Calculated properties

* LaO$_{7}$Sn$_{2}$Y (space group Imma, #74): DFT-r2SCAN ΔE$_{f}$ -2.83 eV per atom
* Al$_{5}$NiTaTi (space group Pmm2, #25): DFT-r2SCAN incompressibility 140 GPa
* DyGa$_{4}$Ni (space group Cmcm, #63): DFT-r2SCAN charge-current spin polarization P$_{j}$ (majority spin positive) 0.00 %, ω$_{p}$,min over all directions 3.62 eV, intraband plasma frequency maximised over crystal directions 5.52 eV, bulk resistivity times mean free path, ρ$_{0λ}$ 16.2 10⁻¹⁶ Ω m², ρ$_{0λ}$ along the optimal transport axis 13.0 10⁻¹⁶ Ω m², resistivity–mean free path product along the least favorable axis 25.5 10⁻¹⁶ Ω m²
* RuIr2O6 (space group P42/mnm): DFT-r2SCAN incompressibility 284 GPa
* GeHfIr$_{2}$Li$_{2}$SiTi (space group P$\bar{4}$m2, #115), temperature: 900, bands: hse06, carriers: holes, doping: 19: AMSET without the carriers' screening of phonons (r2SCAN's bands fitted to HSE06's, with spin-orbit coupling) hole mobility at 900 K (AMSET) 16 cm2/V·s, AMSET-calculated p-type mobility at 900 K along the axis with the second-highest mobility 19 cm2/V·s, relative contribution of polar optical phonons to hole scattering in the pure crystal at 900 K 98 %, polar optical phonon scattering rate of holes in the pure crystal at 900 K 118.9 per ps, AMSET-calculated mobility at 900 K for a hole concentration of 10¹⁹ cm⁻³ 15 cm2/V·s, hole conductivity σ$_{p}$ from AMSET (10¹⁹ holes/cm³, 900 K) 24 S/cm
* BaGeN$_{4}$Zn$_{3}$ (space group Cm, #8), (010) facet: DFT-r2SCAN E$_{surf}$ 1.31 J m⁻²
* GeNO$_{3}$P (space group P1, #1): G0W0 from r2SCAN (with r2SCAN's spin-orbit coupling added) minimum vertical band gap from one-shot GW with spin-orbit coupling 7.19 eV, smallest vertical gap minus band gap by single-shot GW including spin-orbit effects 0.22 eV
* Li$_{2}$Sn$_{2}$Te$_{3}$ (space group R$\bar{3}$m, #166), element: Sn: a learned potential, harmonic, on a structure that the potential relaxed and DFT didn't frequency of the softest zone-centre optic mode with a machine-learning interatomic potential (negative when imaginary) 33 cm^-1, highest zone-centre mode wavenumber from an ML force field neglecting LO/TO splitting 301 cm^-1, lowest cell-doubling zone-boundary phonon frequency (MLIP, imaginary modes shown as negative) 15 cm^-1, wavenumber of the largest imaginary mode from a machine-learned force field (written as negative, 0 if absent) 0 cm^-1, phonon ω$_{max}$ (MLIP) 331 cm^-1, first moment of the normalised phonon DOS from a machine-learned potential 137 cm^-1
* Cs$_{4}$S$_{11}$Ta$_{2}$ (space group Pca2$_{1}$, #29), (001) facet, alternative slab cut: r2SCAN+rVV10 (remark: may be polar) E$_{surf}$ 0.36 J m⁻²
* InPSi$_{2}$ (space group Cmcm, #63): r2SCAN+rVV10 mean atomic volume 22.6 A^3/atom
* BeCd$_{3}$Se$_{4}$ (space group P$\bar{4}$3m, #215): TASK calculated energy difference ΔE$_{g}$ between the smallest direct and fundamental band gaps in TASK 0.00 eV
* scheelite-type RbTcO4 (space group I41/a): DFT-r2SCAN shear modulus μ 10 GPa, Young's modulus of elasticity 26 GPa
* F$_{6}$MnNi (space group R$\bar{3}$, #148), (01$\bar{1}$2) facet: r2SCAN+U E$_{surf}$ 0.47 J m⁻²
* Cl$_{8}$Na$_{2}$Pb$_{3}$ (space group C2/m, #12): r2SCAN+rVV10 mean atomic volume 29.3 A^3/atom
* C$_{10}$Ca$_{3}$Y$_{2}$ (space group Immm, #71): DFT-r2SCAN optical transmission window width above the lowest-energy plasmon 1.23 eV, bandwidth of hyperbolic dispersion 0.00 eV, CIE 1976 a,b chroma 64, CIELAB lightness 42, a* (redness/greenness) 56, b* color value (+ yellow, − blue) 30
* Cu$_{2}$O$_{2}$Pb (space group C2/c, #15), temperature: 900, bands: hse06, carriers: electrons, doping: 19: strained cells' stresses (r2SCAN+U) P-wave modulus (AMSET input) 83 GPa
* Li$_{2}$N$_{4}$Zr$_{3}$ (space group R$\bar{3}$m, #166): DFT-r2SCAN incompressibility 182 GPa
* Fe2GeS4 (space group Pnma): DFT-r2SCAN R(58.4 nm) from TDDFT 13.1 %, R(30.4 nm) from TDDFT 0.26 %, TD-DFT optical penetration depth δ$_{p}$ at λ = 58.4 nm 15.7 nm, TD-DFT optical penetration depth δ$_{p}$ at λ = 30.4 nm 61.7 nm
* Ra2ZrSi2O8 (space group C2/m): DFT-r2SCAN density 5.51 g cm⁻³, energy relative to competing phases 26 meV atom⁻¹, E$_{coh}$ 6.38 eV per atom
* B$_{2}$O$_{4}$V (space group C2/c, #15): DFT-r2SCAN calculated E$_{g}$^dir 3.00 eV
* hexagonal GaO$_{3}$Y (space group P6$_{3}$cm, #185), (21$\bar{3}$0) facet: DFT-r2SCAN E$_{surf}$ 1.02 J m⁻²
* Co2B (space group I4/mcm): DFT-r2SCAN density 8.29 g cm⁻³, energy relative to competing phases 9 meV atom⁻¹, E$_{coh}$ 5.40 eV per atom, Fermi-level density of states 0.41 per eV per atom; vs experimental value: density = 8100 kg/m³
* Cu3BSe4 (space group I-42m): DFT-r2SCAN ΔE$_{f}$ -0.23 eV per atom
* 2H-CoCuO$_{2}$: DFT-r2SCAN incompressibility 206 GPa
* Y4InAlSi4 (space group P4/m): revTPSS ΔE$_{f}$ -0.81 eV per atom
* La3Ga3Cr2O12 (space group Ia-3d): DFT-r2SCAN shear modulus μ 77 GPa, Young's modulus of elasticity 200 GPa
* Na5Ca2N (space group R-3m): DFT-r2SCAN shear modulus μ 7 GPa, Young's modulus of elasticity 17 GPa
* SrBeSiO(BO3)2 (space group R3): r2SCAN, of the electrons alone, at long wavelengths birefringence magnitude 0.107, RI 1.567
* KO$_{3}$Ta (space group Pm$\bar{3}$m, #221): G0W0 from r2SCAN, with spin-orbit coupling where it matters, averaged at 300 K, over all directions mean G₀W₀ electron effective mass 0.47 m_0
* Al$_{3}$Sc (space group I4/mmm, #139): DFT-r2SCAN ΔE$_{f}$ -0.43 eV per atom; vs experimental value: Al3Sc (L12 ordered cubic, Pm-3m): formation enthalpy = -174 kJ/mol (300 K)
* AsInSe$_{3}$Zn$_{3}$ (space group Pmm2, #25), temperature: 300: DFT-r2SCAN κ$_{L}$ along c at 300 K (r2SCAN-BTE) 9.72 W/mK
* AgCdPd$_{2}$ (space group I4/mmm, #139), (112) facet: DFT-r2SCAN work function Φ 4.57 eV